zinc (Zn) (P6<sub>3</sub>/mmc, #194), (0001) surface plane by RPBE (remark: relaxed again to a c axis 7% longer than its try's) → E<sub>ad</sub> of H using RPBE 0.75 eV, RPBE-calculated adsorption energy E<sub>ads</sub> for HCOO -0.65 eV, E<sub>ads</sub>(H) − E<sub>ads</sub>(HCOO) (RPBE) 1.41 eV
Mg<sub>2</sub>Ta<sub>2</sub>Mo<sub>3</sub>Si<sub>2</sub>N<sub>10</sub> (R3m, #160) by r2SCAN meta-GGA → theoretical density 7.61 g/cm^3, E<sub>compound</sub> − E<sub>competing</sub> phases 63 meV atom⁻¹, atomisation energy per atom 6.00 eV/atom, electronic density of states at the Fermi level N(E<sub>F</sub>) 0.06 per eV per atom
Re<sub>2</sub>B<sub>3</sub> (rhenium boride) (P-3m1, #164) by r2SCAN meta-GGA → bulk modulus B<sub>0</sub> 358 GPa
β-chromic phosphate by r2SCAN meta-GGA → average volume per atom 10.3 A^3/atom; vs expt.: CrPO4 (Imma): volume = 11.74 Å³/atom (diffraction)
La2HfN3 (P4/nmm) by r2SCAN meta-GGA → G 52 GPa, Young modulus 138 GPa
PbGa8Ti7O28 (P1) by r2SCAN meta-GGA → electronic part of the relative permittivity at the r²SCAN level 3.91
Sc<sub>4</sub>Sn<sub>3</sub>O<sub>12</sub> (scandium tin oxide) (P-1, #2), carriers: electrons by HSE06 hybrid DFT → HSE06 electron effective mass along the lightest direction 0.44 m_e, largest principal electron effective mass (HSE06) 0.58 m_e, assured electron density-of-states effective mass (HSE06) 0.49 m_e, electron complexity factor (HSE06) 1, assured n-type complexity factor calculated with the HSE06 hybrid functional 1, minimum same-k energy spacing from the lowest conduction band to the next near the conduction band minimum in HSE06 1.31 eV
Sn<sub>2</sub>Ge<sub>7</sub>Si<sub>6</sub> (C222<sub>1</sub>, #20) by r²SCAN+rVV10 → magnetic moment per atom 0.00 μB/atom
Ti8C2N5 (Immm) by r2SCAN meta-GGA → E<sub>f</sub> -1.64 eV/atom
tantalum borate (TaBO<sub>4</sub>) (I4<sub>1</sub>/a, #88), (211) surface plane by r2SCAN meta-GGA → surface energy γ 0.69 J m-2
KTaN<sub>2</sub> (potassium tantalum nitride) (Pna2<sub>1</sub>, #33) by r2SCAN meta-GGA → computed E<sub>g</sub> 2.84 eV; vs expt.: KTaN2 (Pbca): band gap = 2.5 eV (powder, diffuse reflectance)
Li<sub>2</sub>CoNiAl<sub>4</sub> intermetallic (P4/mmm, #123) by DFT (PBEsol) → G 60 GPa, Young modulus 145 GPa
Cs<sub>2</sub>AgVTe<sub>4</sub> (cesium silver vanadium telluride) (Fddd, #70) by DD-r²SCANH with spin-orbit coupling → computed E<sub>g</sub> 1.73 eV
BaLaInTiO6 (R3) by HSE06 hybrid DFT → computed E<sub>g</sub> 5.01 eV
TbIrSe<sub>3</sub> (terbium iridium selenide) (Pnma, #62) by r²SCAN+rVV10 → theoretical density 9.38 g/cm^3, E<sub>compound</sub> − E<sub>competing</sub> phases 48 meV atom⁻¹
Li<sub>18</sub>CaMg<sub>2</sub>Hf<sub>6</sub>Zr<sub>6</sub>N<sub>24</sub> (P-3m1, #164) by r2SCAN meta-GGA → bulk modulus B<sub>0</sub> 152 GPa